Simulation summary

RbBeCl3 (Cmc21, No. 36), +2.4% uniaxial strain along [001] | DFT (r2SCAN) | theoretical smallest direct gap 6.128 eV
rock-salt KCl (Fm-3m) | GLLB-SC | theoretical smallest direct gap 9.946 eV; vs expt.: band gap 8.4 eV (rocksalt)
Cd4Zn2Se2Te3S (P1, No. 1) | DFT (PBEsol) | theoretical smallest direct gap 0.684 eV
CdZn4Se4Te (R3m) | LAK | theoretical smallest direct gap 0.531 eV
cubic perovskite CsMgCl3 (Pm-3m, No. 221), at 2 GPa | hybrid DFT (HSE06) | theoretical smallest direct gap 5.969 eV; vs expt.: CsMgCl3 (P63/mmc) at ambient pressure: band gap 8.5 eV
NaF3 (R-3m) | hybrid DFT (HSE06) | theoretical smallest direct gap 4.659 eV
Ga3AlN3Sb (Cm), +1.2% biaxial strain in the (001) plane | hybrid DFT (HSE06) (remark: doubtful) | theoretical smallest direct gap 0.659 eV
hexagonal antiperovskite Ba3NBi | hybrid DFT (HSE06) | theoretical smallest direct gap 1.469 eV
Ba4Hf3O10 (I4/mmm, No. 139), +0.75% shear strain between [100] and [001] | DD-r2SCANH+SOC | theoretical smallest direct gap 6.226 eV
MgCd4S5 (R3m), -2.4% biaxial strain in the (11-20) plane | PBE0 | theoretical smallest direct gap 3.012 eV | energy relative to the unstrained cell 8.215 meV/atom | mean in-plane stress, positive in tension -2.181 GPa
HgCd3Se2Te2 (Cmm2, No. 35) | TPSSh | theoretical smallest direct gap 0.828 eV
RbZnSb (P63/mmc, No. 194) | hybrid DFT (HSE06) | theoretical smallest direct gap 1.115 eV
Pb2Sn2Se2STe (Cm, No. 8), +3% biaxial strain in the (001) plane | DD-r2SCANH | theoretical smallest direct gap 0.716 eV
La4Y2O9 (P-3m1, No. 164) | DFT (r2SCAN) | theoretical smallest direct gap 4.339 eV
CuAlC4N4 (P-43m, No. 215) | vdW-DF-cx | theoretical smallest direct gap 3.287 eV
KTaO3 (Cmmm, No. 65) | hybrid DFT (HSE06) | theoretical smallest direct gap 4.258 eV; vs expt.: KTaO3 (Pm-3m): smallest direct gap 4.15 eV (295 K, spectroscopic ellipsometry)